Task: estimate the DFT (PBEsol) result for vacancy-ordered double perovskite rubidium hexabromostannate(IV) in #225 (P = 3 GPa) (remark: doubtful).
Answer: ε_s 7.2

Q: What does DFT (PBEsol) give for tetragonal Pb2HfTiO6 in #99?
A: The ε_s is 149.4.

Q: What does DFT (PBEsol) give for Ruddlesden-Popper Sr2SnO4 in I4/mmm?
A: The ε_s is 29.8.

Q: What does PBE+D3(BJ) give for orthorhombic diantimony tritelluride (Sb2Te3) in #62 (remark: doubtful)?
A: The ε_s is 115.9.
Experimentally, Sb2Te3 (R-3m) has a static permittivity of 36.5 (along c).

Task: estimate the DFT (PBE) result for orthorhombic Ga2Al2P3As in #38 (-2.4% axial strain in the [010] direction) (remark: doubtful).
Answer: ε_s 12.0

Q: What does DFT (PBEsol) give for rhombohedral Al2CS in #160?
A: The ε_s is 11.4.

Q: What does r2SCAN meta-GGA give for cristobalite-type BPO4 in I-4 (-1.5% uniaxial strain along [110], other dimensions held)?
A: The ε_s is 4.8.

Task: estimate the RPBE result for trigonal magnesium silicon nitride (MgSiN2) in #156.
Answer: ε_s 9.9
As measured, MgSiN2 (Pna21) has a static permittivity of 9.5 (powder).

Task: estimate the DFT (PBEsol) result for spinel Y2CdS4 (P = 1 GPa) (remark: doubtful).
Answer: ε_s 14.1

Task: estimate the DFT (PBE) result for cubic perovskite potassium zinc trifluoride in #221 (under uniaxial strain of -2.4% in the [001] direction, other dimensions fixed).
Answer: ε_s 9.9
Experiment gives unstrained KZnF3 (Pm-3m) a static permittivity of 8.85.

Q: What does DFT (PBE) give for cubic MgCdGa4O8 in #216 (-1% biaxial strain parallel to (001))?
A: The ε_s is 11.3.

Task: estimate the DFT (PBE) result for zincblende boron monophosphide in #216.
Answer: ε_s 9.3
Measurements on it find a static permittivity of 11.